DFT results

crystal; space group; method; result; lab value
Mn3SnTe4; R-3m; HSE06; calculated lowest direct bandgap 1.36 eV; -
LiBO2; Cmc21; HSE06; "calculated lowest direct bandgap 9.06 eV; density ρ 3.00 g/cm³; energy relative to competing phases 72 meV/atom"; LiBO2 (P21/c): optical gap 7.56 eV (vacuum-UV transmission cutoff), density 2.223 g/cm³ (298 K)
CuReO4; P3121; HSE06; calculated lowest direct bandgap 2.72 eV; -
rhombohedral GeSe; -; vdW-DF-cx; calculated lowest direct bandgap 0.35 eV; GeSe (Pnma): smallest direct gap 1.15 eV (single crystal, room-temperature absorption)
KNa2BP2; P21/c; HSE06; calculated lowest direct bandgap 3.00 eV; -
Bi2CdTiO6; R3; HSE06; "calculated lowest direct bandgap 4.12 eV; density ρ 8.01 g/cm³; energy relative to competing phases 37 meV/atom"; -
CsNbO3; C2/m; HSE06; calculated lowest direct bandgap 5.03 eV; -
monoclinic Sr2CdWO6; -; HSE06; calculated lowest direct bandgap 4.76 eV; -
CsHSe; P4/nmm; HSE06; calculated lowest direct bandgap 3.52 eV; -
Ruddlesden-Popper Sr2SnO4; I4/mmm; HSE06; "calculated lowest direct bandgap 4.89 eV; bandgap calculated with spin–orbit coupling (SOC) 4.51 eV"; Sr2SnO4 (Cmce): optical gap 4.6 eV (roughly, at an unstated temperature, by optical absorption)
CsCd4As2I3; P42/mmc; HSE06; "calculated lowest direct bandgap 1.83 eV; bandgap calculated with spin–orbit coupling (SOC) 1.68 eV"; -
Hf2O2(CO3)F2; Amm2; HSE06; "calculated lowest direct bandgap 6.32 eV; density ρ 4.75 g/cm³; energy relative to competing phases 98 meV/atom"; -
LiClO4; Pnma; HSE06; "calculated lowest direct bandgap 8.43 eV; density ρ 2.40 g/cm³"; density 2.4 g/cm³
K2BaO2; P-3m1; HSE06; calculated lowest direct bandgap 4.17 eV; -
HgSeO2F; P21/c; HSE06; calculated lowest direct bandgap 4.26 eV; -
CsSbI4; Cmcm; HSE06; calculated lowest direct bandgap 0.86 eV; -